{"compound": "AgF2H", "space_group": "R-3m", "system": "-1% biaxial strain in the (0001) plane", "method": "PET-OMat-S+D3(BJ) (machine-learned potential)", "volume per atom [Å³ per atom]": 14.3}
{"compound": "SnS2 (stannic sulfide)", "space_group": "R-3m", "system": "-1.2% uniaxial strain along [1-100]", "method": "rev-vdW-DF2", "volume per atom [Å³ per atom]": 23.3}
{"compound": "Cu4RuAl5", "space_group": "P4/mmm", "method": "PET-OMat-S (machine-learned potential)", "volume per atom [Å³ per atom]": 13.3}
{"compound": "LaPt3", "space_group": "Pm-3m", "method": "PET-OMAD-S (machine-learned potential)", "volume per atom [Å³ per atom]": 18.7, "expt.": "volume 16.91 Å³/atom (diffraction)"}
{"compound": "Mn6CoNi3", "space_group": "P4mm", "method": "DFT (PBEsol)", "remark": "doubtful", "volume per atom [Å³ per atom]": 10.4}
{"compound": "SrLaF5", "space_group": "C2/c", "method": "HSE06 hybrid DFT", "volume per atom [Å³ per atom]": 15.3}
{"compound": "HfSnO4", "space_group": "P-4m2", "system": "at 6 GPa", "method": "MS2", "volume per atom [Å³ per atom]": 10.9}
{"compound": "MgRhCuZn", "space_group": "Pmmm", "method": "SevenNet-l3i5 (machine-learned potential)", "volume per atom [Å³ per atom]": 14.4}
{"compound": "Rh5Pt4", "space_group": "I4/mmm", "system": "+0.75% uniaxial strain along [110]", "method": "DFT (PBEsol)", "volume per atom [Å³ per atom]": 14.2}
{"compound": "ZrTaNi2Ge4", "space_group": "P4mm", "method": "r2SCAN meta-GGA", "volume per atom [Å³ per atom]": 15.4}
{"compound": "Kr (krypton)", "space_group": "P63/mmc", "method": "rVV10", "volume per atom [Å³ per atom]": 42.2}
{"compound": "Mg3LiCu2", "space_group": "P4/mmm", "method": "OFR2", "volume per atom [Å³ per atom]": 16.4}
{"compound": "MnPd3Ag4", "space_group": "Immm", "system": "spins ferromagnetic", "method": "r2SCAN meta-GGA", "volume per atom [Å³ per atom]": 16.1}
{"compound": "SrCuSn2Ge", "space_group": "I4mm", "method": "DFT (PBEsol)", "volume per atom [Å³ per atom]": 23.1}
{"compound": "Sc3ZrPd2", "space_group": "P4/mmm", "method": "MACE-MPA-0 (machine-learned potential)", "volume per atom [Å³ per atom]": 19.7}
{"compound": "K2MnS2", "space_group": "Ibam", "system": "-1.5% uniaxial strain along [100]", "method": "r2SCAN meta-GGA", "volume per atom [Å³ per atom]": 27.1, "expt.": "unstrained K2MnS2 (Ibam): volume 27.06 Å³/atom (diffraction)"}